Computed values

1. TaNb$_3$WC$_5$ (R3m): DFT-r2SCAN (remark: doubtful: it includes the strain energy of another functional's geometry) formation energy -0.52 eV/atom
2. MgSO (R3m), biaxially strained by +1.6% in the (0001) plane: r2SCAN+rVV10 computed band gap 0.00 eV
3. NbMoN$_2$ (Cm), biaxially strained by -1% in the (001) plane: DFT-PBEsol lattice constant a 12.32 Å, lattice constant b 2.849 Å, lattice constant c 7.588 Å, density 8.967 g/cm³, mean distance to the nearest neighbour 2.154 Å, shortest distance from Nb to its first shell of neighbours 2.158 Å
4. HfSi$_2$O$_6$ (C222): PET-OMAD-S+D3(BJ) (machine-learned potential) volume 16.8 Å³/atom
5. ordered Cd$_{0.5}$Hg$_{0.5}$Se (P3m1): DFT-r2SCAN (remark: doubtful: the gap is so narrow that the bands may be crossed or inverted) computed band gap 0.13 eV
6. BaTi$_2$SnO$_6$ (P4/mmm): MACE-MPA-0 (machine-learned potential) lowest optical phonon at the zone centre (negative if imaginary) -188.9 cm⁻¹
7. TiSiGeNbO$_8$ (I$\bar{4}$m2): MACE-MPA-0 (machine-learned potential) bulk modulus 191 GPa
8. La$_2$ScFeO$_6$ (R$\bar{3}$), under an applied pressure of 20 GPa: mBJ computed band gap 0.00 eV
9. antiperovskite Mn$_3$GaC, in the Mn$_3$GaN lattice: DFT-PBEsol computed band gap 0.00 eV
10. wurtzite AlSb (P6$_3$mc), applied [11$\bar{2}$0]–[0001] shear of +2.25%: HSE06@PBE computed band gap 1.57 eV; vs experimental value: unstrained AlSb (F-43m): band gap 1.6 eV
11. MoGa$_2$ (P6$_3$/mmc): DFT-r2SCAN density of states within about 0.4 eV of the Fermi level 0.559 states/eV per atom
12. AuBiO$_2$ (P3m1): LAK computed smallest direct gap 1.174 eV
13. Lu$_2$PdGa$_8$ (P4/mmm): DFT-r2SCAN density of states within about 0.4 eV of the Fermi level 0.302 states/eV per atom
14. HfZrNbN$_3$ (Imm2), +2% [100] uniaxial strain, lateral dimensions fixed: DFT-PBE density of states within about 0.2 eV of the Fermi level 0.313 states/eV per atom, energy relative to the unstrained cell 6.600 meV/atom, uniaxial stress, positive in tension 8.932 GPa
15. Ti4VCN4 (R3m): DFT (LDA) (remark: doubtful: it includes the strain energy of another functional's geometry) formation energy -1.77 eV/atom
16. Hf4WC5 (R-3m): RPBE density of states within about 0.2 eV of the Fermi level 0.193 states/eV per atom
17. Co2SiO4 (Fd-3m): DFT-PBE volume 9.7 Å³/atom; vs experimental value: Co2SiO4 (Pnma): volume 10.51 Å³/atom (55 K, diffraction)
18. TiF$_2$Cl$_2$ (Cmmm), biaxially strained by +0.5% in the (010) plane: rev-vdW-DF2 computed smallest direct gap 1.246 eV
19. TiSnS$_4$, nanosheet: AM05 (remark: doubtful) work function 6.32 eV
20. SnSi$_2$Ge$_3$ (P3m1), under an applied pressure of 1 GPa: DFT-PBEsol lattice constant a 4.027 Å, lattice constant c 9.911 Å, density 4.685 g/cm³, mean distance to the nearest neighbour 2.420 Å, shortest distance from Ge to its first shell of neighbours 2.371 Å, longest distance from Ge to its first shell of neighbours 2.625 Å
21. BaSrRu$_2$O$_6$ (Amm2), uniaxial [001] strain of -0.5%: vdW-DF-cx density of states within about 0.2 eV of the Fermi level 0.659 states/eV per atom, energy relative to the unstrained cell 0.129 meV/atom, uniaxial stress, positive in tension -0.811 GPa
22. TaVS5 (Pmm2), at 6 GPa: DFT-PBE (remark: doubtful) net magnetic moment 0.07 μB/atom
23. skutterudite LaRu$_4$As$_{12}$: DFT-PBEsol computed band gap 0.00 eV; vs experimental value: band gap 0 eV (filled skutterudite, a metal, no gap)
24. ordered Ta$_{0.5}$Nb$_{0.5}$Mo (P2/m): PET-MAD-S 1.6 (machine-learned potential) formation energy -0.07 eV/atom